First-principles data

Crystal & Symmetry & System & Functional & Remark & Result & measured \\
\hline
ordered Zn$_{0.5}$Cd$_{0.5}$O & Cm & - & MACE-MPA-0 (machine-learned potential) & - & average volume per atom 14.5 Å^3/atom & - \\
ordered In$_{0.5}$Ga$_{0.5}$Sb & C222 & - & r2SCAN meta-GGA & - & formation energy per atom 0.02 eV per atom & - \\
AlAs$_{2}$Ga$_{2}$InSb$_{2}$ & Pm & 2/2 superlattice & DFT (PBEsol) & - & Al–neighbour distance averaged over the 4 closest atoms 2.553 Å; In–neighbour distance averaged over the 4 closest atoms 2.685 Å & - \\
InSn & P4/mmm & 1/1 superlattice & DFT-LDA & - & near-Fermi-level density of states (DOS, window half-width ≈ 0.4 eV) 0.518 states/eV per atom; isotropically averaged Drude plasma energy 9.670 eV; ab-plane unscreened plasma frequency 9.747 eV; c-axis Drude plasma frequency 9.515 eV; (ρλ)_avg over directions 7.354 10⁻¹⁶ Ω m²; (ρλ)_ab 7.269 10⁻¹⁶ Ω m² & - \\
ZrTiSi2N4O2 & P1 & 1 + 1 superlattice & DFT (PBE) & - & hole effective mass (harmonic mean over directions) 1.959 m_0 & - \\
SeTeW & - & two-dimensional structure & BLYP & doubtful: it includes the strain energy of another functional's geometry & formation energy per atom -0.08 eV per atom & - \\
Fe$_{4}$PdRu & Cmmm & 1/1 superlattice & MACE-MPA-0 (machine-learned potential) & - & Voigt–Reuss–Hill shear modulus 49.66 GPa; Hill Young's modulus E$_{H}$ 136.7 GPa; isotropic Poisson ratio (VRH) 0.376; longitudinal wave speed c$_{L}$ in a polycrystal 5.269 km/s; transverse wave speed c$_{T}$ in a polycrystalline solid 2.345 km/s; θ$_{D}$ from elastic constants 333.3 K & - \\
O$_{3}$PbZr & P4mm & - & DFT (PBEsol) & - & average volume per atom 14.4 Å^3/atom & O3PbZr (Pbam): volume = 14.25 Å³/atom (300 K, diffraction) \\
PtS$_{2}$ & - & two-dimensional structure, 2L, θ = 180°, S aligned over a deeper S atom & MS2 & - & computed band gap 1.28 eV & - \\
MnSSe & P2/m & - & r2SCAN meta-GGA & - & near-Fermi-level density of states (DOS, window half-width ≈ 0.4 eV) 0.252 states/eV per atom; spin polarisation near the Fermi level 47.34 %; largest atomic spin magnetic moment 3.135 μ_B & - \\
CHf$_{4}$N & I$\bar{4}$m2 & - & MACE-MPA-0 (machine-learned potential) & - & formation energy per atom -0.97 eV per atom & - \\
AgCuNiSn & Pm & 2/2 superlattice & DFT (PBEsol) & - & average volume per atom 14.8 Å^3/atom & - \\
rutile O$_{2}$Ti & - & - & HSEsol & - & computed band gap 3.28 eV & band gap = 3.0 eV (rutile, bulk) \\
ordered InSe$_{0.5}$S$_{0.5}$ & - & two-dimensional structure, double layer, 180° relative rotation, Se facing a hollow of the other layer & r2SCAN+D3(BJ) & doubtful & EA 4.71 eV & - \\
ordered AlAs$_{0.5}$Sb$_{0.5}$ & R3m & - & PET-OMat-S (machine-learned potential) & - & average volume per atom 26.8 Å^3/atom & - \\
GaInSSe & - & two-dimensional structure, bilayer, 180° twist, Se on top of S & PBE+D3(BJ) & - & adhesion energy between the two layers 0.197 J/m² & - \\